Simulation summary

H2TaNbO6 (R-3)
functional: HSE06@PBE
calculated smallest direct gap: 4.478 eV

ordered GeS0.5Te0.5 (Cm), +1.2% uniaxial strain parallel to [100]
functional: hybrid DFT (HSE06)
calculated smallest direct gap: 1.026 eV

ordered CdSe0.5Te0.5 (P3m1), -1% uniaxial strain parallel to [1-100]
functional: AM05
calculated smallest direct gap: 0.191 eV

MoS2, atomically thin sheet, fixed MoSe2 cell
functional: HSE06@PBE
remark: doubtful: the step to a band edge, which was taken from another method's bands, may not hold here
calculated smallest direct gap: 1.956 eV

YAlO3 (R-3c), started as R-3c
functional: HSE03
calculated smallest direct gap: 6.621 eV

Sr3HfTiO7 (I4mm), (001) biaxial strain, ε = -1.2%
functional: PBE0
calculated smallest direct gap: 4.428 eV

SrBaTi2O6 (P4/mmm)
functional: GW (G0W0@PBE)
calculated smallest direct gap: 3.157 eV
expt.: SrBaTi2O6 (alloy, Pm-3m): smallest direct gap = 3.96 eV (film, optical transmittance)

Si3H (P-3m1)
functional: DFT (PBE)
calculated smallest direct gap: 1.341 eV

cubic PbF2
functional: PW91
calculated smallest direct gap: 4.510 eV
expt.: band gap = 5.0 eV (cubic)

In4Ga2Se5S, atomically thin sheet, -1.5% equibiaxial in-plane strain
functional: PBE+D3
calculated smallest direct gap: 2.200 eV

YGa2AlN4 (Pm)
functional: DFT (PBE)
calculated smallest direct gap: 1.978 eV

Ba2ZrSnO6 (P4/mmm), at 8 GPa
functional: HSE06@PBE
calculated smallest direct gap: 4.784 eV
expt.: BaZr0.5Sn0.5O3 (alloy, Pm-3m) at ambient pressure: band gap = 4.2 eV (UV-vis diffuse reflectance at room temperature)

ordered Ga0.5Al0.5Sb (R3m)
functional: rSCAN
calculated smallest direct gap: 0.620 eV

HfO2 (P42/nmc), -0.5% uniaxial strain parallel to [001]
functional: HSE06@PBE
calculated smallest direct gap: 6.547 eV
expt.: unstrained HfO2 (phase not stated): smallest direct gap = 5.9 eV

LiYPCl (R3m), (0001) biaxial strain, ε = +1.5%
functional: r²SCAN+rVV10
calculated smallest direct gap: 2.734 eV

SiZrO4 (I-4m2), (001) biaxial strain, ε = -1.2%
functional: PBE0@PBE
calculated smallest direct gap: 5.894 eV

zinc-blende HfC, +3% [001] uniaxial strain, lateral dimensions fixed
functional: DFT (PBE)
calculated smallest direct gap: 0.332 eV

wurtzite Si0.5Ge0.5
functional: DFT (PBEsol)
calculated smallest direct gap: 0.388 eV

rock-salt ScN (Fm-3m), (111) biaxial strain, ε = +3%
functional: PBE0
remark: doubtful: the step to a band edge, which was taken from another method's bands, may not hold here
calculated smallest direct gap: 2.602 eV
expt.: unstrained ScN (rock-salt, Fm-3m): smallest direct gap = 2.1 eV

Ga2ScIn3N6 (C2)
functional: hybrid DFT (HSE06)
calculated smallest direct gap: 2.344 eV

Rb3TaO8 (I-42m)
functional: DFT (r2SCAN)
calculated smallest direct gap: 3.958 eV

ScCuS2 (P3m1), pressurized to 6 GPa
functional: GW (G0W0@LDA)
calculated smallest direct gap: 2.662 eV
expt.: ScCuS2 (P3m1) at ambient pressure: smallest direct gap = 2.3 eV (optical absorption)

cubic CsPbBr3 (Pm-3m)
functional: DFT (PBEsol)
calculated smallest direct gap: 1.423 eV

CdPbSeTe (R3m)
functional: HSE06@PBE
calculated smallest direct gap: 1.484 eV